First-principles data

PBEsol predicts that chalcopyrite AgGaS2 (I-42d) has a hole conductivity effective mass (directional harmonic mean) of 0.329 m0 and a 50th-percentile optical transition energy of 4.895 eV.
r2SCAN predicts that ZrFe5B2 (Immm) has a mass density of 7.276 g/cm3, an avg. NN distance rNN of 2.231 Å, a lattice constant a of 3.207 Å, a lattice constant b of 6.586 Å, a length of lattice vector c of 8.473 Å and a mean distance d_avg of the 20 nearest atoms from the Zr site of 2.973 Å.
r2SCAN0+SOC gives Ga2O6BrCl (R3m) a calculated energy band gap of 5.1 eV.
r2SCAN predicts that Au4Li4Ge (I4/mmm) has a density of states within about 0.2 eV of the Fermi energy of 0.295 states/eV per atom.
r2SCAN-L predicts that LiH3O2 (C2/m) (-0.75% biaxial strain in the (001) plane) has a hole conductivity effective mass (directional harmonic mean) of 3.461 m0.
LDA gives PuTl3 (Pm-3m) a heat of formation of -0.2 eV/atom.
HSE06 gives PdSeBr (C2/m) a calculated energy band gap of 1.4 eV.
r2SCAN gives Rb4PtAs2 (R-3m) (at 4.5 GPa) a lattice constant a of 5.535 Å, a length of lattice vector c of 26.33 Å, a mass density of 4.899 g/cm3, an avg. NN distance rNN of 2.883 Å, a minimum first-shell distance around Pt of 2.320 Å and a longest Pt bond length in the first coordination shell of 2.320 Å.
MGGAC gives Ti4Si3O (Cmmm) a calculated energy band gap of 0.0 eV.
r2SCAN predicts that Hf4N3 (C2/m) has a cell volume per atom of 13 Å3/atom.
PET-MAD-S 1.6 (machine-learned potential) predicts that InAl4N2As3 (I-4m2) has a bulk modulus B of 95 GPa.
SevenNet-0 (machine-learned potential) predicts that IrNi6Cu (P4/mmm) has a GH of 70.86 GPa, a polycrystalline Young's modulus (Hill) of 192.9 GPa, an elastic stiffness coefficient c11 of 290.4 GPa, an elastic stiffness coefficient c12 of 200.7 GPa, an elastic stiffness coefficient c13 of 207.5 GPa and an elastic stiffness coefficient c33 of 269.7 GPa.
When unstrained MgGeO3 (ilmenite structure, R-3) is measured, the longitudinal speed of sound is 7.97 km/s (polycrystal) and the transverse speed of sound is 4.21 km/s (polycrystal). SG4 predicts that MgGeO3 (Pnma) (on the lattice of MgSiO3) has a GH of 157.0 GPa, a polycrystalline Young's modulus (Hill) of 406.6 GPa, a Voigt-Reuss-Hill Poisson ratio ν_VRH of 0.295, an aggregate compressional wave velocity VP of 9.567 km s⁻¹ and a vt (polycrystal) of 5.157 km s⁻¹.
PBEsol predicts that Au3PSe4 (Pmn21) has a lowest ω_opt(Γ) (< 0 if imaginary) of 10.67 cm-1.
When unstrained AgIn2 (I4/mcm) is measured, the volume is 22.17 Å³/atom (diffraction). HSE06 gives CuAl2-type AgIn2 (-1.5% uniaxial strain along [001]) a cell volume per atom of 23 Å3/atom.
HSE06 gives CaTaNO2 (P4mm) a heat of formation of -2.4 eV/atom.